Calculated properties

According to r2SCAN+D3(BJ), an ultrathin sheet of Mo2VSe5Te (#8) (2 layers) has a net spin moment of 0.10 μ_B/atom.
According to DFT-LDA, the (10-10) surface of MnCoGe (#194) (13.9 Å film) has a net spin moment of 1.00 μ_B/atom.
According to TASK, the (010) surface of Mn2ZrWO8 (#65) (10.5 Å film) (remark: not the ground state) has a net spin moment of 0.67 μ_B/atom.
According to AM05, TiV2NbO8 (Pm) has a net spin moment of 0.24 μ_B/atom.
At the HSE06 hybrid DFT level, the (10-10) surface of La2CrAl3 (#194) (9.9 Å film) shows a net spin moment of 0.54 μ_B/atom.
At the DFT-LDA level, the (110) surface of MnFe2Ge (#216) (4.0 Å film) shows a net spin moment of 1.87 μ_B/atom.
At the LDA+SOC level, Co2CrS4 (#111) shows a net spin moment of 0.16 μ_B/atom.
According to GGA-PBEsol, the (10-10) surface of CoPtF6 (R-3) (4.3 Å film) has a net spin moment of 0.52 μ_B/atom.
According to r2SCAN meta-GGA, the (010) surface of NdO2 (#12) (6.0 Å film) has a net spin moment of 0.89 μ_B/atom.
At the HSE06 hybrid DFT level, HoRu2Ge2 (I4/mmm) shows a net spin moment of 0.82 μ_B/atom.
At the LDA+U level, NiCO5 (#1) (remark: doubtful: the run may have ended in a false, metastable or unconverged electronic or spin state) shows a net spin moment of 0.29 μ_B/atom.
At the r2SCAN meta-GGA level, the (110) surface of Fe5Pt3PdNi (#99) (5.6 Å film) shows a net spin moment of 1.87 μ_B/atom.
According to GGA-PBEsol, the (001) surface of FeIr2Ni8 (#12) (10.9 Å film) has a net spin moment of 0.86 μ_B/atom.
At the PBEsol+SOC level, Pt2Co3Cu3 (C222) shows a net spin moment of 0.70 μ_B/atom.
At the HSE06 hybrid DFT level, the (110) surface of FeAuZn (#129) (8.3 Å film) shows a net spin moment of 1.01 μ_B/atom.
At the r2SCAN+rVV10 level, the (010) surface of Cr5Fe3 (#65) (9.9 Å film) (remark: doubtful) shows a net spin moment of 1.08 μ_B/atom.
At the GGA-PBEsol level, the (100) surface of Pt8Ni (#139) (12.3 Å film) shows a net spin moment of 0.22 μ_B/atom.
According to DFT-LDA, the (10-11) surface of EuCd2Sb2 (P-3m1) (10.7 Å film) has a net spin moment of 1.39 μ_B/atom.
According to r2SCAN+rVV10, Y2TiMnGa2B (#8) has a net spin moment of 0.42 μ_B/atom.
At the GGA-PBEsol level, Co4Ni3Pt2Cu (Cm) shows a net spin moment of 0.95 μ_B/atom.
According to optB88-vdW, the (110) surface of CoV (#221) (8.1 Å film) has a net spin moment of 0.50 μ_B/atom.
At the GGA-PBEsol level, CoNi3 (R-3m) shows a net spin moment of 0.89 μ_B/atom. When CoNi3 (alloy, Fm-3m) is measured, the saturation moment per atom is 0.9625 μB (magnetic induction).
At the r2SCAN meta-GGA level, Fe5Ge3 (#229) shows a net spin moment of 1.39 μ_B/atom. In the lab, Fe5Ge3 (B8_2, P63/mmc) shows a saturation moment per atom of 1 μB (0 K).
According to DFT-LDA, the (101) surface of Pt2Ni5 (#139) (7.9 Å film) has a net spin moment of 0.56 μ_B/atom.